[DFT (r2SCAN)] fluorite-type LuH2 (Fm-3m): lattice constant a = 4.993 Å, density = 9.445 g/cm³, mean distance to the nearest neighbour = 2.162 Å, shortest distance from Lu to its first shell of neighbours = 2.162 Å, longest distance from Lu to its first shell of neighbours = 2.162 Å; vs expt.: a = 5.036 Å (face-centred cubic (fluorite type), powder, X-ray diffraction refinement), density 9.22 g/cm³ (fluorite)
[PET-OMat-S (machine-learned potential)] Nb6CN5 (P-6m2): lowest optical phonon at the zone centre (negative if imaginary) = 88.76 cm⁻¹
[DFT (r2SCAN)] MgPt2Si (I4/mmm), on the lattice of MgPt2Ga: theoretical band gap = 0.00 eV
[HSE12] lanthanum nickel aluminum germanide (LaNiAl4Ge2) (R-3m): theoretical band gap = 0.00 eV
[PET-OMat-S (machine-learned potential)] yttrium aluminum nitride (YAlN2) (P3m1): formation energy = -1.27 eV/atom
[GFN1-xTB (tight binding)] titanium selenide (Ti2Se3) (R-3c), under biaxial strain of -0.5% in the (0001) plane: volume = 20.0 Å³/atom
[DFT (PBEsol)] Cu2ZnZrSe4 (I-42m), +4.5% shear strain between [001] and [100]: energy relative to the unstrained cell = 1.532 meV/atom, shear stress = 0.518 GPa
[DFT (r2SCAN)] Y-Pd-Li-Ag compound Y6Pd2LiAg3 (I4mm): density = 6.441 g/cm³, mean distance to the nearest neighbour = 3.050 Å, lattice constant a = 5.064 Å, lattice constant c = 21.65 Å, mean distance from Ag to its 8 nearest neighbours = 3.139 Å, mean distance from Li to its 8 nearest neighbours = 3.153 Å
[DFT (PBEsol)] Ge3Se4O2 (P1), +2.4% equibiaxial strain in (010), other strain components zero (remark: without LO-TO splitting): highest zone-center phonon frequency = 745 cm-1
[DFT (PBEsol)] zirconium niobium silicide (Zr2NbSi2) (P4/mbm) (remark: without LO-TO splitting): highest zone-center phonon frequency = 441 cm-1
[WC] Cs2AuF (R-3m): volume = 33.8 Å³/atom
[hybrid DFT (HSE06)] lanthanum platinum silver silicide (LaPt2AgSi2) (P-3m1): theoretical band gap = 0.00 eV
[vdW-DF-cx] CdZn3S2Te2 (R3m): theoretical band gap = 0.00 eV
[rVV10] PbCdBr2I2 (C2/m): bulk modulus = 19 GPa
[DFT (PBEsol)] B4PAsSb2 (Pmm2), P = 12 GPa (remark: doubtful: the gap is so narrow that the bands may be crossed or inverted): theoretical smallest direct gap = 0.118 eV
[hybrid DFT (HSE06)] Ni6GeSi2 (P-62m) (remark: doubtful: it relaxed to a cell whose proportions differ from the given one's by over 8%): density of states within about 0.2 eV of the Fermi level = 0.186 states/eV per atom